compound	symmetry	case	method	remark	result	expt.
Bi5SbSe2Te7	P3m1	-	r2SCAN+D3(BJ)	-	formation energy from the elements -0.28 eV/atom	-
Ba3RhMn2O9	R3m	-	PET-OMat-S (machine-learned potential)	-	lowest optical phonon frequency at Γ (imaginary shown as negative) 70.40 1/cm	-
GeSiCSn	P3m1	-	PBEsol	-	mean density of states in a window of roughly ±0.2 eV centred on E_F 0.067 states/eV per atom	-
ZrReS2Te2	P-6m2	at 0.5 GPa	r2SCAN+D3(BJ)	-	mean density of states in a window of roughly ±0.2 eV centred on E_F 0.909 states/eV per atom	-
PtNi3Ge2Si2	Pm	uniaxially strained by -1.5% along [001]	PET-OMat-S (machine-learned potential)	-	energy difference ΔE with respect to the unstrained lattice 0.811 meV/atom; applied uniaxial stress (σ > 0 for tension) -1.325 GPa	-
α-sodium hydroxide	-	uniaxially strained by -1% along [100]	WC	-	calculated lowest direct band-gap energy E_dir 2.784 eV	-
RuFe2Pd	P4/mmm	(001)-plane biaxial strain: -2.4%, cell clamped out of plane	PBE	doubtful	magnetization M 0.00 Bohr magnetons per atom	-
BaFBr	P4/nmm	in the SrFBr lattice	PBEsol	-	total (electronic + ionic) dielectric constant 6.6	-
IrPtNi2Si4	Pm	ε_biax = +2.4% in the (100) plane	RPBE	-	mean density of states in a window of roughly ±0.2 eV centred on E_F 0.340 states/eV per atom	-
cadmium metaarsenate	P-31m	ε_biax = +0.75% in the (0001) plane	LDA	-	energy difference ΔE with respect to the unstrained lattice 1.480 meV/atom; avg. in-plane stress (+ = tension) 2.896 GPa	-
HfNb2N3	P-3m1	-	optB88-vdW	-	formation energy from the elements -1.54 eV/atom	-
lutetium chromite	Pnma	-	r2SCAN	-	largest local magnetic moment (spin contribution) 2.790 Bohr magnetons	ordered moment 2.5 μB (orthorhombic perovskite, for Cr, neutron diffraction)
CuZnCr4O8	I-4m2	ε_biax = +1.2% in the (100) plane	PBEsol	-	mean density of states in a window of roughly ±0.4 eV centred on E_F 0.358 states/eV per atom; electron spin polarization in an energy window around E_F -7.30 %; largest local magnetic moment (spin contribution) 2.187 Bohr magnetons; energy difference ΔE with respect to the unstrained lattice 2.213 meV/atom	-
silver chromium disulfide	R3m	uniaxially strained by -1% along [0001]	PBE+U	-	largest local magnetic moment (spin contribution) 3.132 Bohr magnetons	unstrained AgCrS2 (R3m): ordered moment 2.66 μB (for Cr, 1.5 K, neutron powder diffraction)
CuAu-ordered GaAlN2	-	-	PBE	-	Debye temperature derived from elastic moduli 723.0 K	-
ZnH2O2	-	2D slab	LDA+U	-	calculated lowest direct band-gap energy E_dir 2.745 eV	-
2H-SiC	P63mc	-	revPBE	-	calculated lowest direct band-gap energy E_dir 3.976 eV	SiC (cubic, F-43m): smallest direct gap 6.0 eV (300 K)
Nb3Ru2Al7	Fmmm	ε_biax = -0.5% in the (100) plane	r2SCAN	-	unit cell dimension a 5.487 Å; unit-cell parameter b 8.152 Å; unit-cell parameter c 16.45 Å; ρ 6.044 g/cm3; nearest-neighbor distance averaged over all atoms 2.716 Å; shortest center-to-vertex distance in the Al coordination polyhedron 2.721 Å	-
Ti6GaAlC2	P4/mmm	-	PBEsol	-	ρ 4.800 g/cm3; nearest-neighbor distance averaged over all atoms 2.236 Å; unit cell dimension a 4.133 Å; unit-cell parameter c 8.263 Å; ⟨d_NN⟩ (Ti site, 2-fold coordination) 2.066 Å	-
CdMn2GeO5	P4/nmm	-	r2SCAN	-	magnetization M 0.00 Bohr magnetons per atom	-
HfSSe	-	2D slab	r2SCAN	doubtful	CBM depth below vacuum 4.91 eV	-
InGaSeTe	R3m	+1% biaxial strain in the (0001) plane	PBE+D3(BJ)	-	volume per atom 29.7 A^3/atom	-
MgCdZnTe3	P3m1	-	PBEsol	-	volume per atom 25.3 A^3/atom	-
PbZrO2Se	P4/mmm	-	PBEsol	-	calculated lowest direct band-gap energy E_dir 0.946 eV	-